Computed values

AlHF<sub>2</sub> (space group Ima2, no. 46) by PBE → ρ<sub>calc</sub> 2.44 g cm⁻³, signed distance to the hull of all other phases (positive above) 31 meV per atom, E<sub>coh</sub> per atom 4.33 eV/atom
TlOBr (space group P4/nmm, no. 129) by r²SCAN+rVV10 → ρ<sub>calc</sub> 8.18 g cm⁻³, E<sub>coh</sub> per atom 2.79 eV/atom, D(E<sub>F</sub>) 0.013 per eV per atom
NaHg<sub>2</sub> (space group P6/mmm, no. 191) by r2SCAN → shear modulus 12 GPa, E-modulus 31 GPa
CdF<sub>2</sub> (space group Pnma, no. 62) by HSE06 → theoretical smallest direct gap 5.09 eV, ρ<sub>calc</sub> 6.70 g cm⁻³, signed distance to the hull of all other phases (positive above) 47 meV per atom; vs experiment: CdF2 (Fm-3m): smallest direct gap = 8.7 eV, density = 6.3 g/cm³ (298 K)
BaPa<sub>2</sub>O<sub>6</sub> (space group P-3m1, no. 164) by DD-r²SCANH with spin-orbit coupling → minimum direct energy gap less the fundamental gap with the dielectric-dependent hybrid DD-r²SCANH 0.12 eV
NaSiBO<sub>4</sub> (space group I-4, no. 82) by r2SCAN → atomic volume 10.7 A^3/atom; vs experiment: NaSiBO4 (P63): volume = 10.25 Å³/atom (diffraction)
PtI<sub>3</sub>Cl (space group Pc, no. 7) by r²SCAN+rVV10 → theoretical electronic band gap 0.84 eV
ThV<sub>2</sub>O<sub>7</sub> (space group R-3m, no. 166) by r²SCAN+U → theoretical smallest direct gap 3.45 eV